DFT results

Experimentally, BP (F-43m) has an electronic permittivity of 8.6 (zincblende). According to r²SCAN, zinc-blende BP in F-43m has an electronic dielectric constant of 8.74.
According to AM05, cesium zinc tin selenide (Cs2ZnSn3Se8) in P2_12_12_1 (remark: it relaxed far from the starting structure) has a heat of formation of -0.7 eV/atom.
When DyFeO3 (Pnma) is measured, the formation enthalpy is -1370 kJ/mol (298.15 K, solid-state electrochemical cells and DSC). According to PBE+U, DyFeO3 in Pnma has a heat of formation of -2.8 eV/atom.
Experiment gives RbI (Fm-3m) a zone-centre TO phonon of 75 cm⁻¹ (infrared reflectivity oscillator fit). According to r2SCAN+D4, NaCl-type rubidium iodide has a TO phonon wavenumber at the Brillouin zone centre of 77.6 cm^-1.
Measurements on I (Cmce) find a Debye temperature of 106 K (calorimetric, fitted to heat capacity curve). According to revPBE+D3, orthorhombic I in Cmce has a longitudinal elastic wave velocity of 2.39 km/s, a vT of 1.47 km/s and a Debye temperature TD of 130 K.
When EuSe2 (I4/mcm) is measured, a = 6.396, c = 7.859 Å (tetragonal, single crystal, 273 K, single-crystal X-ray diffraction). At the r²SCAN level, europium diselenide in I4/mcm shows a unit cell dimension a of 6.379 Å and a c-axis length of 7.703 Å.
When Pb5(PO4)3Cl (P63/m) is measured, a = 9.977 Å (apatite). According to r²SCAN, lead chlorophosphate in P6_3/m has a unit cell dimension a of 10.041 Å and a c-axis length of 7.312 Å.
In experiments on CaSnO3 (Pnma), the bulk modulus is 166 GPa (powder, ultrasonic interferometry). According to r2SCAN+D3, orthorhombic calcium stannate has a bulk modulus B0 of 170 GPa.
Experiment gives ZrS2 (P-3m1) an electronic permittivity of 9.23 (in the basal plane, infrared reflectivity). At the HSE06 level, 1T-ZrS2 in P-3m1 (on the r2SCAN+rVV10 structure) (remark: on the structure from r²SCAN+rVV10) shows an electronic dielectric constant of 7.35.
In experiments on SmFeO3 (Pnma), the ordered moment is 3.692 μB (single crystal, for Fe, single-crystal neutron diffraction at 300 K). At the r2SCAN+U level, orthoferrite SmFeO3 (remark: 4f moments left out) shows a site-resolved spin magnetic moment of Fe of 3.93 μB.
As measured, FeCO3 (R-3c) has a bulk modulus of 117 GPa (calcite structure, powder, 300 K, high-pressure XRD). According to MS2, Reuss's bound, as under hydrostatic pressure, calcite-type iron carbonate has a bulk modulus B0 of 158 GPa.
According to r²SCAN, rubidium hexaiodotellurate in Fm-3m has a volume of 45 Å³ per atom.